Compound & Space group & System & experimental value & Method & Remark & Result \\
\hline
zinc-blende SiGe & F-43m & - & - & PBEsol & - & V/N 21.2 Å3/atom \\
HfTi2VO8 & Cmmm & - & - & LDA & - & V/N 10.4 Å3/atom \\
ordered Cd0.25Zn0.75O & Cm & same cell size and shape as MgZn3O4 & Cd0.25Zn0.75O (alloy, P63mc): band gap = 2.46 eV (film, near-band-edge luminescence) & r2SCAN & - & calculated direct band gap 0.840 eV \\
Nb5O12 & C2 & ε_biax = +0.8% in the (100) plane & - & PBE & - & a-axis lattice constant 11.44 Å; b lattice parameter 8.026 Å; lattice constant c 6.672 Å; volumetric mass density 3.751 g/cm³; ⟨d_NN⟩ 1.862 Å; shortest Nb–neighbor distance in the first coordination shell 1.825 Å \\
Al2PAs & R3m & - & - & PBE & without LO-TO splitting & highest optical phonon frequency at Γ 408 1/cm \\
Sn3GeSi2N8 & Imm2 & +2.25% shear strain between [001] and [010] & - & HSE06@PBE & - & calculated direct band gap 2.026 eV \\
ordered PbSe0.8Te0.2 & C2/m & pressure: 0.5 GPa & - & PBEsol & - & V/N 29.1 Å3/atom \\
Na2HfMoO6 & R3 & - & - & PBE0@PBE & - & calculated band gap 4.32 eV \\
indium monoselenide (InSe) & Pnnm & same cell size and shape as InS & unstrained InSe (3-layer polytype, R3m): bulk modulus = 35 GPa (ultrasonic measurement) & MACE-MPA-0 (machine-learned potential) & doubtful: it relaxed to a cell whose proportions differ from the given one's by over 8% & incompressibility 49 GPa \\
LaSc2S4I & P4/mmm & - & - & PBE & - & effective mass of electrons 0.77 m_0 \\
bct tin & I4/mmm & - & Sn (body-centred tetragonal, I41/amd): Young's modulus = 55 GPa; Sn (tetragonal, I41/amd): shear modulus = 18.4 GPa & PBEsol & - & DOS near E_F (about ±0.2 eV) 0.536 states/eV per atom; average v_F 15.27 10⁵ m/s; shear modulus (VRH average) 13.72 GPa; Young's modulus E in the Hill approximation 38.03 GPa; elastic constant C11 62.12 GPa; elastic constant C12 47.48 GPa \\
wurtzite lithium chloride & - & - & - & PBE+D3 & - & lowest optical phonon frequency at Γ (imaginary shown as negative) 71.57 1/cm \\
NbOBrI & - & sheet, +1.5% equibiaxial in-plane strain & - & SCAN & - & electron affinity (EA) 4.27 eV \\
CoZnAsCl & Cm & - & - & PBE+D3(BJ) & not the ground state & magnetic moment 0.00 Bohr magnetons per atom \\
In3AlGa2P6 & P31m & - & - & PBEsol & - & effective mass of electrons 0.13 m_0 \\
CoTlFeO4 & Pnma & - & - & r2SCAN & - & magnetic moment 0.28 Bohr magnetons per atom \\
chalcopyrite ZnSiAs2 & I-42d & -1% biaxial strain in the (100) plane & - & mBJ & - & effective mass of electrons 0.38 m_0 \\
Zn4SiGe3N8 & P1 & uniaxial strain ε = -2.4% along [010] & - & r2SCAN+D3(BJ) & - & V/N 11.4 Å3/atom \\
In4TeSeS2 & - & sheet, in-plane uniaxial ε = -2%, ⊥ shortest lattice translation & - & r2SCAN & - & a-axis lattice constant 4.064 Å; b lattice parameter 6.814 Å; ⟨d_NN⟩ 2.581 Å; vertical distance between the top and bottom atoms 5.647 Å; shortest Te–neighbor distance in the first coordination shell 2.807 Å; maximum first-shell bond length around tellurium 2.809 Å \\
ordered Sn0.5Ge0.5O2 & Cmmm & - & - & PBEsol & - & a-axis lattice constant 6.451 Å; b lattice parameter 6.562 Å; lattice constant c 3.058 Å; volumetric mass density 6.551 g/cm³; ⟨d_NN⟩ 1.929 Å \\
ordered W0.5Mo0.5Te2 & - & sheet & - & HSE03 & - & calculated band gap 1.51 eV \\
TaWMo2P4 & Pmm2 & ε_biax = -0.8% in the (001) plane & - & PBE & - & V/N 14.8 Å3/atom \\
NdOBr & Cmme & +1.5% uniaxial strain along [100] & - & PBEsol & - & calculated band gap 0.25 eV \\
SnGeO2 & Cm & - & - & rev-vdW-DF2 & - & direction-averaged hole mass m_h (harmonic mean) 1.093 m_0 \\
TaW3O8 & Pmmm & - & - & TPSS & - & DOS near E_F (about ±0.4 eV) 0.390 states/eV per atom \\
fluorite-type PtAl2 & Fm-3m & +1% biaxial strain in the (001) plane & - & PBEsol & - & DOS near E_F (about ±0.2 eV) 0.399 states/eV per atom; average v_F 9.792 10⁵ m/s; total energy per atom referenced to zero strain 1.746 meV per atom; mean in-plane normal stress in the tension-positive convention 1.636 GPa \\
V4AlTe8 & F-43m & - & - & optB88-vdW & - & largest atomic spin magnetic moment 1.550 μB \\
InSb3Se2Te4 & Pm & - & - & PET-MAD-S 1.6+D3(BJ) (machine-learned potential) & without LO-TO splitting & highest optical phonon frequency at Γ 187 1/cm \\
pyrite-type platinum diphosphide & Pa-3 & - & - & PBEsol & - & elastic constant C44 99.65 GPa; ν_VRH 0.237; longitudinal acoustic velocity (polycrystalline average) 6.272 km/s; polycrystalline transverse sound velocity 3.680 km/s; Debye temperature from elastic constants 488.4 K \\
Sr2ScNbO6 & P4/mmm & - & - & PBEsol & doubtful & direction-averaged hole mass m_h (harmonic mean) 1.426 m_0 \\
CaSn2ZnS4 & P4mm & pressure: 2 GPa & - & r2SCAN+rVV10 & - & a-axis lattice constant 4.785 Å; lattice constant c 7.679 Å; volumetric mass density 4.449 g/cm³; ⟨d_NN⟩ 2.583 Å; average distance from the S site to the atoms in its nearest-neighbour shell 2.607 Å \\
cubic CsSnBr3 & Pm-3m & -1% uniaxial strain along [110] & - & PBE & without LO-TO splitting & highest optical phonon frequency at Γ 41 1/cm \\